Calculated properties

[DFT-PBEsol] MgSiO3 [Ibam]: volume = 14.1 Å³ per atom [experimental value: MgSiO3 (Pbca): volume = 10.40 Å³/atom (diffraction)]
[DFT-r2SCAN] Sn2SiGe3 [P3m1], substitutional gallium on the tin site (Ga_{Sn}) (next to 3 Ge and 1 Si), 1 in 8: substitution energy = -0.19 eV
[HSEsol] GeSb2SeTe3 [R3m] (remark: doubtful: the step to a band edge, which was taken from another method's bands, may not hold here): theoretical band gap = 0.47 eV
[DFT (LDA)] Nb2CS2, 2D sheet (remark: doubtful): density of states within about 0.4 eV of the Fermi level = 0.268 states/eV per atom
[MEAM (force field)] C3Si5 (11-20) surface [R3m], 4.8 Å film: surface energy = 2.04 J/m²
[PBE+D3(BJ)] TiSn2NbS8 [P3m1], substitutional bismuth on the tin site (Bi_{Sn}) (site 2 of 2), 1 in 6: lattice constant a = 3.531 Å, lattice constant c = 22.94 Å, mean distance from the doped site to its 6 nearest neighbours = 2.679 Å, change in volume per atom = 1.194 %
[DFT-PBEsol] Al6Te3SeS2, 2D sheet: energy of formation = -0.48 eV per atom
[DFT-PBEsol] CaF2 (010) surface [Pmc21], 4.2 Å film: electron affinity = 2.53 eV
[SCAN] CaCuP [P63/mmc], substitutional magnesium on the copper site (Mg_{Cu}), 1 in 8 (remark: doubtful): density of states within about 0.4 eV of the Fermi level = 0.209 states/eV per atom
[DFT-PBEsol] SrCu2S2 [I4/mmm], neutral sulfur-on-copper antisite defect (S_{Cu}), 45-atom cell: mean outward shift of the defect site's first shell of neighbours = 0.086 Å, largest shift of a host atom = 0.513 Å
[MACE-MPA-0+D3(BJ) (machine-learned potential)] AlTaO4 (001) surface [P2/c], 9.9 Å film: surface energy = 1.63 J/m²
[DFT-PBE] InGa3As2Sb2 [Pm]: lattice constant a = 7.490 Å, lattice constant b = 4.305 Å, lattice constant c = 7.499 Å
[revTPSS] MgAlB4 [Immm], neutral magnesium vacancy (V_{Mg}), 24-atom cell: density of states within about 0.4 eV of the Fermi level = 0.198 states/eV per atom
[rev-vdW-DF2] GeBi2Te4 [R-3m], sheet, 2 layers: mean distance to the nearest neighbour = 3.044 Å, height between the outermost atoms = 24.95 Å, mean spacing of the layers = 13.89 Å
[DFT-PBE] orthorhombic CuSe2 (010) surface, 18.7 Å film: surface energy = 0.14 J/m²
[PET-MAD-S 1.6 (machine-learned potential)] ordered In0.5Ga0.5Te (11-20) surface [R-3m], 4.2 Å film: surface energy = 0.09 J/m²
[DFT (LDA)] PbSnSSe (11-20) surface [R3m], 6.4 Å film: electron affinity = 4.23 eV
[DFT-PBE] bct In: density = 6.943 g/cm³, mean distance from In to its 12 nearest neighbours = 3.390 Å [experimental value: density = 7.29 g/cm³ (face-centred tetragonal, 293 K, X-ray diffraction)]
[PET-OMAD-S (machine-learned potential)] PbSnSeTe [R3m], neutral lead vacancy (V_{Pb}), 28-atom cell, from the pure elements: defect formation energy = 1.06 eV
[DFT-r2SCAN] In4PAsSb2 [R3m], neutral phosphorus vacancy (V_{P}), 32-atom cell (remark: doubtful): net spin moment of the cell = 0.020 μB, largest spin moment on one atom = 0.002 μB
[DFT-r2SCAN] TiW2 (100) surface [Fmmm], 6.3 Å film: density of states within about 0.2 eV of the Fermi level = 1.183 states/eV per atom
[WC] InBAsBi (11-20) surface [R3m], 6.2 Å film (remark: doubtful): density of states within about 0.2 eV of the Fermi level = 0.270 states/eV per atom
[DFT-PBEsol] MoMn (010) surface [Cmmm], 16.9 Å film (remark: doubtful): net moment = 0.64 μB per atom
[DFT-PBE] ordered Hf0.75Ti0.25N [I4/mmm], substitutional oxygen on the nitrogen site (O_{N}) (next to 4 Hf and 2 Ti), 1 in 16: lattice constant a = 4.492 Å, lattice constant c = 8.972 Å, mean distance from the doped site to its 6 nearest neighbours = 2.351 Å, change in volume per atom = 0.276 %